Crystal & Space group & Case & Functional & Remark & Result & lab value \\
\hline
rhombohedral Sb & - & +2.25% (0001) biaxial strain & WC & - & cell volume per atom 31.0 Å^3/atom & unstrained Sb (R-3m): volume 30.20 Å³/atom (diffraction) \\
Hf₂N₂O & I4/mmm & - & PBEsol & without LO-TO splitting & highest-frequency Γ mode without LO–TO splitting 811 1/cm & - \\